Q: What does r²SCAN give for Ba3ScTe2O9 (P-3m1)?
A: The avg. Bader vol. (Ba) is 22.7 Å^3, the avg. Bader vol. (Sc) is 8.4 Å^3, the avg. Bader vol. (Te) is 11.9 Å^3 and the avg. Bader vol. (O) is 13.8 Å^3.

Q: What does r²SCAN+rVV10 give for Nb4H3Se2S6 (P-6m2, no. 187)?
A: The formation energy per atom is -1.01 eV/atom.

Task: estimate the r²SCAN result for BaFeCoAs2 (I-4m2, no. 119).
Answer: volume per atom 20.8 Å^3/atom

Task: estimate the r²SCAN result for Ba3Ag2In9 (Immm).
Answer: C11 82.4 GPa, C12 32.9 GPa, C13 20.1 GPa, C22 60.9 GPa, C23 25.9 GPa and C33 74.3 GPa

Q: What does r²SCAN give for LaTaNbGe2 (I-4m2, no. 119)?
A: The reflectance trough wavelength is 450 nm and the reflectance at the local minimum of the reflection spectrum is 47 %.

Task: estimate the HSE result for Cs3MnF7 (P4/mbm, no. 127).
Answer: calculated band gap 4.03 eV

Task: estimate the r²SCAN result for KAsF6 (R-3, no. 148).
Answer: volume per atom 13.8 Å^3/atom
When it is measured, the volume is 14.17 Å³/atom (291 K, diffraction).

Task: estimate the r²SCAN result for CoPd3Cu2 (P4/mmm, no. 123).
Answer: cobalt electric field gradient (Vzz) -5.40 ×10²¹ V/m², asymmetry parameter η of the Co EFG tensor 0.00, magnitude of the Co quadrupole coupling constant 54.8 MHz, highest nuclear quadrupole resonance frequency of cobalt 11.8 MHz, copper electric field gradient (Vzz) -0.90 ×10²¹ V/m² and asymmetry parameter η of the Cu EFG tensor 0.00

Q: What does r²SCAN+rVV10 give for Cd2TcBr8 (C2/m)?
A: The formation energy per atom is -0.81 eV/atom.

Q: What does r²SCAN give for Sc3MnIr4 (P4/mmm)?
A: The bulk modulus K is 186 GPa.

Task: estimate the r²SCAN result for ZrV6Ge6 (P6/mmm, no. 191).
Answer: density of states at the Fermi level 0.41 per eV per atom

Task: estimate the r²SCAN result for Ti4Mn3Cu (P4/mmm, no. 123).
Answer: absorptive part ε2 of the interband dielectric function averaged from 800 to 2500 nm 35

Task: estimate the r²SCAN+rVV10 result for C13H16N2O4 (P-1, no. 2).
Answer: occupation n_2p per N atom 3.1 and barycentre of the filled part of the N 2p band referenced to the valence band edge Ev -5.71 eV

Q: What does r²SCAN give for NaZn4As3 (R-3m, no. 166)?
A: The conduction-band effective mass parallel to the ab plane is 0.22 m_e and the effective mass of electrons along the crystallographic c axis is 0.38 m_e.

Q: What does r²SCAN+rVV10 give for C12H14N2O4SZn (P-1, no. 2)?
A: The average Bader charge of N is -1.35 e, the average Bader charge of H is 0.15 e, the average Bader charge of Zn is 1.33 e, the average Bader charge of C is 0.16 e, the average Bader charge of O is -1.34 e and the average Bader charge of S is 2.59 e.

Task: estimate the r²SCAN+U+rVV10 result for KCrVCl6 (P-31c, no. 163).
Answer: B/G 2.09, P-wave velocity VP 3.96 km/s, shear-wave speed cs 2.14 km/s, Debye-averaged speed of sound 2.39 km/s, Debye temperature θD 240 K and κph,min 0.52 W/(m K)

Q: What does r²SCAN+U give for MnCrSbF6 (C2/c, no. 15)?
A: The magnitude of the Cr quadrupole coupling constant is 10.9 MHz, the highest nuclear quadrupole resonance frequency of chromium is 5.66 MHz, the antimony electric field gradient (Vzz) is -82.3 ×10²¹ V/m², the asymmetry parameter η of the Sb EFG tensor is 0.15, the magnitude of the Sb quadrupole coupling constant is 1081 MHz and the highest nuclear quadrupole resonance frequency of antimony is 323 MHz.

Task: estimate the r²SCAN result for La2Rh4Sn3 (Cmce).
Answer: imaginary part of the interband dielectric function at 0.5 eV 61, imaginary part of the interband dielectric function at 0.75 eV 52, imaginary part of the interband dielectric function at 1 eV 36, imaginary part of the interband dielectric function at 1.25 eV 27, imaginary part of the interband dielectric function at 1.5 eV 20 and imaginary part of the interband dielectric function at 2 eV 20

Task: estimate the r²SCAN result for ScZr2ZnO (P4/mmm).
Answer: resistivity × MFP, worst axis 18.9 ×10⁻¹⁶ Ω m²

Task: estimate the r²SCAN+U result for double perovskite Sr2CuOsO6.
Answer: hyperbolic bandwidth 0.00 eV and absorptive part ε2 of the interband dielectric function averaged from 800 to 2500 nm 1.3

Q: What does r²SCAN+rVV10 give for Gd2H2ICl3 (P3m1, no. 156)?
A: The average Bader charge of Gd is 1.95 e, the average Bader charge of H is -0.60 e, the average Bader charge of I is -0.56 e and the average Bader charge of Cl is -0.71 e.

Q: What does r²SCAN give for Y3Zn (Immm, no. 71)?
A: The resistivity × MFP, worst axis is 26.0 ×10⁻¹⁶ Ω m².

Task: estimate the r²SCAN result for LaHg2 (P6/mmm, no. 191).
Answer: plasma frequency 4.72 eV, root-mean-square Fermi velocity 5.66 ×10⁵ m/s, λ × ρ0 13.4 ×10⁻¹⁶ Ω m², min. plasma freq. 4.08 eV, maximum plasma frequency 5.79 eV and resistivity–mean free path product along the best axis 8.54 ×10⁻¹⁶ Ω m²

Task: estimate the r²SCAN result for Sc2Zn16Ga (R3m, no. 160).
Answer: imaginary part of the interband dielectric function at 3 eV 26 and imaginary part of the interband dielectric function at 5 eV 5.0

Q: What does r²SCAN give for C14H20N2O2S (P21)?
A: The r2SCAN Eg w/o SOC is 4.06 eV.

Q: What does r²SCAN give for YNi3Zn9 (C2/m, no. 12)?
A: The nearest-neighbour Ni–Zn distance is 2.45 angstrom and the nearest-neighbour Y–Zn distance is 2.98 angstrom.

Q: What does r²SCAN+U give for Bi17W3O34 (P1, no. 1)?
A: The formation energy per atom is -1.55 eV/atom.

Q: What does r²SCAN give for CrMnCoGa (F-43m)?
A: The magnetization is 0.25 T and the spin polarization at the Fermi level is 62 %.

Q: What does r²SCAN give for Sc2RhZn3 (R-3m)?
A: The Re(ε) at 633 nm is -4.1 and the imaginary dielectric function ε2(633 nm) is 18.

Q: What does r²SCAN+rVV10 give for C14H11AgN6O3 (P-1, no. 2)?
A: The volume per atom is 9.7 Å^3/atom.

Task: estimate the r²SCAN result for TiPd5Al2 (I4/mmm, no. 139).
Answer: average Bader charge of Ti 1.56 e, average Bader charge of Pd -1.06 e and average Bader charge of Al 1.88 e

Q: What does r²SCAN give for Sc5Zr5Sn6 (Amm2, no. 38)?
A: The occupation n_3d per Sc atom is 1.9, the centre of gravity of the occupied Sc 3d states with respect to the Fermi energy is -1.68 eV, the occupation n_4d per Zr atom is 3.1, the centre of gravity of the occupied Zr 4d states with respect to the Fermi energy is -1.60 eV, the occupation n_5s per Sn atom is 1.4 and the centre of gravity of the occupied Sn 5s states with respect to the Fermi energy is -7.93 eV.